Simulation summary

Formula	Space group	Functional	Remark	Result	experiment
CuGe2O5	Pmma, no. 51	HSE06	-	largest atomic moment 0.77 μB; magnetisation 0.00 T; lead of parallel spins over the best other order -11 meV per magnetic atom	-
Ra2U2O7	Imma	r2SCAN+U	-	largest atomic moment 0.91 μB; magnetisation 0.00 T; lead of parallel spins over the best other order -3 meV per magnetic atom	-
Mg2TiTaO6	P1	r2SCAN+U	the magnetic order is undecided	largest atomic moment 0.69 μB; magnetisation 0.11 T	-
triclinic FeVO4	P-1	r2SCAN+U	-	largest atomic moment 3.99 μB; magnetisation 0.00 T; lead of parallel spins over the best other order -10 meV per magnetic atom	ordered moment = 4.51 μB (for Fe, the largest of three sites, along the ellipse's major axis, at 2 K, by neutron diffraction)
Ta3Hg2Se6	P3m1, no. 156	r2SCAN+rVV10	the magnetic order is undecided	largest atomic moment 0.39 μB; magnetisation 0.08 T; size of the spin polarisation at Fermi level 26 %; lead of parallel spins over the best other order -1 meV per magnetic atom	-
NbTiO2	R-3m, no. 166	r²SCAN	the magnetic order is undecided	largest atomic moment 0.08 μB; magnetisation 0.03 T; size of the spin polarisation at Fermi level 22 %; lead of parallel spins over the best other order 1 meV per magnetic atom	-
Al6Mn6Si5	I4/mmm, no. 139	r2SCAN+rVV10	-	largest atomic moment 1.78 μB; magnetisation 0.00 T; size of the spin polarisation at Fermi level 0.00 %	-
CrLi2F4	C2/m, no. 12	r2SCAN+U	-	largest atomic moment 3.04 μB; magnetisation 0.00 T; lead of parallel spins over the best other order -37 meV per magnetic atom	-
SrCoTi2O6	Pmn21	r2SCAN+U	the magnetic order is undecided	largest atomic moment 2.59 μB; magnetisation 0.00 T; lead of parallel spins over the best other order 0.0 meV per magnetic atom	-
Ba8O7	Fm-3m, no. 225	LDA	the magnetic order is undecided	largest atomic moment 0.05 μB; magnetisation 0.04 T; size of the spin polarisation at Fermi level 1 %	-
Cu2Ge3O8	C2/m	r2SCAN+U	-	largest atomic moment 0.73 μB; magnetisation 0.00 T; lead of parallel spins over the best other order -3 meV per magnetic atom	-
gadolinium titanium niobate	Pna21, no. 33	r²SCAN	the magnetic order is undecided	largest atomic moment 6.88 μB; magnetisation 0.00 T; lead of parallel spins over the best other order -1 meV per magnetic atom	-
MnYCsS3	Cmcm, no. 63	r2SCAN+rVV10	-	largest atomic moment 4.00 μB; magnetisation 0.00 T; lead of parallel spins over the best other order -82 meV per magnetic atom	-
Fe2Sr3O5Cl2	I4/mmm, no. 139	r2SCAN+U	-	largest atomic moment 3.76 μB; magnetisation 0.00 T; lead of parallel spins over the best other order -299 meV per magnetic atom	ordered moment = 4.4 μB (for Fe, at a low temperature, by neutron diffraction, on a powder)
VCa3O4	Pm-3m, no. 221	r2SCAN+U	-	largest atomic moment 2.38 μB; magnetisation 0.00 T; lead of parallel spins over the best other order -59 meV per magnetic atom	-
V2TiO4	Pnma, no. 62	r2SCAN+U	-	largest atomic moment 2.17 μB; magnetisation 0.00 T; lead of parallel spins over the best other order -64 meV per magnetic atom	-
InCr2Te4	Fd-3m	r²SCAN	-	largest atomic moment 3.45 μB; magnetisation 0.39 T; size of the spin polarisation at Fermi level 76 %; lead of parallel spins over the best other order 58 meV per magnetic atom	-
K2BiNi2V3O12	I41/acd	r2SCAN+U	-	largest atomic moment 1.71 μB; magnetisation 0.00 T; lead of parallel spins over the best other order -1 meV per magnetic atom	-
Pd3CuO4	Pmna, no. 53	r2SCAN+U	-	largest atomic moment 0.64 μB; magnetisation 0.00 T; lead of parallel spins over the best other order -32.1 meV per magnetic atom	-
TiCuNa2O4	P-1, no. 2	r2SCAN+U	the magnetic order is undecided	largest atomic moment 0.68 μB; magnetisation 0.14 T; lead of parallel spins over the best other order 0.0 meV per magnetic atom	-
CrAcO4	P21/c, no. 14	r2SCAN+U	-	largest atomic moment 0.77 μB; magnetisation 0.13 T; lead of parallel spins over the best other order 1 meV per magnetic atom	-
Pd6Ni2Fe3Si2	I-43m, no. 217	r²SCAN	-	largest atomic moment 3.25 μB; magnetisation 0.76 T; size of the spin polarisation at Fermi level 37 %; lead of parallel spins over the best other order 123 meV per magnetic atom	-
Ru4Ba3O12	Im-3m, no. 229	r²SCAN	-	largest atomic moment 1.16 μB; magnetisation 0.00 T; size of the spin polarisation at Fermi level 0.00 %; lead of parallel spins over the best other order -13 meV per magnetic atom	-
CaV3O8	P21/m	r2SCAN+U	-	largest atomic moment 0.64 μB; magnetisation 0.00 T; lead of parallel spins over the best other order -20 meV per magnetic atom	-
Pt2CdCuO6	Cmmm, no. 65	r2SCAN+rVV10	-	largest atomic moment 0.56 μB; magnetisation 0.00 T; lead of parallel spins over the best other order -7 meV per magnetic atom	-
YMnGa	Pnma	r²SCAN	-	largest atomic moment 3.92 μB; magnetisation 0.00 T; size of the spin polarisation at Fermi level 0.00 %; lead of parallel spins over the best other order -71 meV per magnetic atom	-
Ti3Co2Cu2Sb4	R-3m	r²SCAN	-	largest atomic moment 0.32 μB; magnetisation 0.00 T; size of the spin polarisation at Fermi level 0.00 %; lead of parallel spins over the best other order -7 meV per magnetic atom	-
PtFe3	Immm, no. 71	r²SCAN	-	largest atomic moment 3.01 μB; magnetisation 2.08 T; size of the spin polarisation at Fermi level 63 %; lead of parallel spins over the best other order 166 meV per magnetic atom	PtFe3 (Cu3Au (L1_2) type, ordered, Pm-3m): saturation moment per atom = 2.2 μB (extrapolated to 0 K, magnetization); PtFe3 (Pm-3m): ordered moment = 2.7 μB (for Fe)
MnFeNi2B3	Pnma	r²SCAN	-	largest atomic moment 2.98 μB; magnetisation 0.00 T; size of the spin polarisation at Fermi level 0.00 %; lead of parallel spins over the best other order -12 meV per magnetic atom	-
MoAcO3	Pnma, no. 62	r2SCAN+U	-	largest atomic moment 1.68 μB; magnetisation 0.00 T; lead of parallel spins over the best other order -116 meV per magnetic atom	-
Pd4Ni4Co	I4/mmm, no. 139	r²SCAN	-	largest atomic moment 2.24 μB; magnetisation 0.67 T; size of the spin polarisation at Fermi level 70 %; lead of parallel spins over the best other order 82 meV per magnetic atom	-
NiCs3O3	P21/c, no. 14	r2SCAN+U	the magnetic order is undecided	largest atomic moment 1.84 μB; magnetisation 0.21 T; lead of parallel spins over the best other order 0.0 meV per magnetic atom	-